{"compound": "orthorhombic ordered Ba0.5Ca0.5IrGe3", "space_group": "Amm2, #38", "system": "at 12 GPa", "method": "SG4", "volume per atom [Å³ per atom]": 18.1}
{"compound": "KTe", "space_group": "Pbam", "system": "-2.4% biaxial strain in the (001) plane", "method": "r2SCAN+D3(BJ)", "volume per atom [Å³ per atom]": 33.4, "experiment": "unstrained KTe (P63/mmc): volume = 42.70 Å³/atom (diffraction)"}